First-principles data

- tetragonal Al4PAsSb2 (I-42m, No. 121): DFT (PBEsol) bulk modulus 64 GPa
- monoclinic Mo2TaVC2 (Cm, No. 8): DFT (PBEsol) bulk modulus 257 GPa
- monoclinic BeZnCd4S6 (Cm, No. 8): DFT (PBEsol) bulk modulus 69 GPa
- cubic MgZrAuZn (F-43m, No. 216): PET-OMat-S (machine-learned potential) bulk modulus 99 GPa
- monoclinic Cd2ZnSeSTe (C2, No. 5): DFT (PBEsol) bulk modulus 54 GPa
- tetragonal In5AlP6 (P-4m2, No. 115): DFT (PBEsol) bulk modulus 70 GPa
- hexagonal Ti4NiGaC2 (P-6m2, No. 187): MACE-MPA-0 (machine-learned potential) bulk modulus 144 GPa
- triclinic Hf2ZrTaSe2Te6 (P1, No. 1): rVV10 bulk modulus 31 GPa
- cubic Sr5Mg3Ge4 (P-43m, No. 215): DFT (PBEsol) bulk modulus 35 GPa
- monoclinic Zn2Sb2O7 (C2/m, No. 12): Hartree-Fock bulk modulus 99 GPa
- tetragonal Ba3Fe2S6 (I4/mmm, No. 139): DFT (PBEsol) (remark: not the ground state) bulk modulus 52 GPa
- orthorhombic MgSO4 (Cmcm, No. 63): DFT (PBEsol) bulk modulus 73 GPa [measured: bulk modulus 64.11 GPa (neutron powder diffraction to 6.4 GPa at room temperature)]
- tetragonal Mn2Ru4Al3In3 (I4/mmm, No. 139): DFT (PBEsol) bulk modulus 157 GPa
- tetragonal Pb6CdTe7 (I4/mmm, No. 139): DFT (PBEsol) bulk modulus 45 GPa
- LiHfPtTl (F-43m): MACE-MPA-0 (machine-learned potential) bulk modulus 149 GPa
- tetragonal Mg3Ag2In (P4/mmm, No. 123): MACE-MPA-0 (machine-learned potential) bulk modulus 48 GPa